Simulation summary

KZn(CO3)F (P-6c2) by DFT-HSE06 → calculated smallest direct gap 6.30 eV, calculated E<sub>gap</sub> with SO coupling 6.30 eV
MgMn<sub>5</sub>I<sub>12</sub> (magnesium manganese iodide) (C2/m, No. 12) by r2SCAN+U+rVV10 → manganese 3d occupation number per atom 5.2, band center ε_3d − E<sub>VBM</sub> of occupied Mn states -3.93 eV, iodine 5p occupation number per atom 5.5, band center ε_5p − E<sub>VBM</sub> of occupied I states -2.02 eV
H2 K3 O6 Os1 (P2<sub>1</sub>/m, No. 11) by DFT-r2SCAN → E<sub>coh</sub> with spin-orbit coupling 4.16 eV per atom
Na2InNpCl8 (P-1) by r2SCAN+rVV10 → convex hull distance ΔE<sub>hull</sub> 62 meV/atom, cohesive energy per atom 3.68 eV per atom, density 3.55 g cm⁻³, ΔH<sub>f</sub> (incl. SOC) -1.967 eV per atom
C1 Sb1 Zr2 (P6<sub>3</sub>/mmc, No. 194) by DFT-r2SCAN → zirconium 4d occupation number per atom 3.0, carbon 2p occupation number per atom 3.3, E<sub>F</sub>-referenced center of mass of the occupied C 2p partial DOS -3.31 eV, antimony 5s occupation number per atom 1.6, E<sub>F</sub>-referenced center of mass of the occupied Sb 5s partial DOS -9.87 eV, antimony 5p occupation number per atom 3.5
Cl1 Cu1 Er1 O6 Te2 (P2<sub>1</sub>/c, No. 14) by r2SCAN+U → largest local spin moment inside an atomic sphere, neglecting 4f moments 0.71 Bohr magnetons, E(best non-AM order) − E(best AM order) -3.3 meV per magnetic atom
AgZn3F8 (Cm) by DFT-r2SCAN → N<sub>v</sub> at room temperature 2.7e+20 cm⁻³, splitting between the top valence band and the next same-spin band 0.11 eV, energy offset to the valence-band maximum of the other spin channel 0.02 eV
La-Cu-In-Sn compound LaCu<sub>2</sub>InSn (P4/nmm, No. 129) by DFT-r2SCAN → mean La Bader volume 23.5 Å³, mean Cu Bader volume 17.5 Å³, mean In Bader volume 23.4 Å³, mean Sn Bader volume 25.1 Å³
C2 Cs1 I3 N2 (Pmmn, No. 59) by r2SCAN+rVV10 → Bader partial charge averaged over Cs sites 0.87 e, Bader partial charge averaged over C sites 0.77 e, Bader partial charge averaged over N sites -1.33 e, Bader partial charge averaged over I sites 0.09 e
Ni-Rh-Ga compound NiRh<sub>5</sub>Ga<sub>6</sub> (C2/m, No. 12) by DFT-r2SCAN → interband contribution to ε<sub>2</sub> at 3 eV 12, interband contribution to ε<sub>2</sub> at 5 eV 5.3
ilmenite-type LiNbO<sub>3</sub> by DFT-r2SCAN → size of the Nb NMR quadrupolar coupling C<sub>Q</sub> 62.5 MHz, frequency of the uppermost Nb NQR line 10.4 MHz, EFG tensor eigenvalue V<sub>zz</sub> for O 1.74 ×10²¹ V/m², η of the EFG at O 0.76, size of the O NMR quadrupolar coupling C<sub>Q</sub> 1.08 MHz, frequency of the uppermost O NQR line 0.297 MHz; vs measured: LiNbO3 (R3c): quadrupole coupling = 22.02 MHz (for Nb, for ⁹³Nb)
Co-Ir compound Co<sub>5</sub>Ir<sub>3</sub> (C2/c, No. 15) by DFT-r2SCAN → N(E<sub>F</sub>) including spin-orbit coupling 0.90 per eV per atom, E<sub>coh</sub> with spin-orbit coupling 5.26 eV per atom
C<sub>12</sub>H<sub>34</sub>Cl<sub>2</sub>N<sub>2</sub>O<sub>2</sub> (P-1, No. 2) by r2SCAN with spin–orbit coupling → VB spin splitting 0.00 meV, spin-splitting parameter α of the valence band 0.00 eV Å, SOC-induced conduction-band spin splitting 0.00 meV, linear spin-splitting coefficient of the conduction band 0.00 eV Å
Ba-Pd-In compound BaPd<sub>3</sub>In (Imma, No. 74) by DFT-r2SCAN → mean ε2 over 800–2500 nm (interband only, no Drude term) 23
Ca(BH4)2 (P42/m) by r2SCAN shifted to the HSE06 gap → photon energy hν at the 1 per micron onset of direct absorption 6.83 eV, calculated offset of the absorption onset above the band gap 0.26 eV, photon energy hν at the 10 per micron onset of direct absorption 7.13 eV, direct contribution to the absorption coefficient at 589 nm 0.00 per μm, ideal PCE at 0.5 μm absorber thickness (direct transitions only) 0.0 %
Rb<sub>2</sub>Pu<sub>3</sub>VO<sub>12</sub> (rubidium plutonium vanadium oxide) (P1, No. 1) by r2SCAN shifted to the HSE06 gap → n<sub>∞</sub> 1.98, optical permittivity ε<sub>opt</sub> 3.91, refractive index n (λ = 589 nm) 2.07, static electronic birefringence 0.139, birefringence Δn at 589 nm 0.196, photon energy hν at the 1 per micron onset of direct absorption 2.70 eV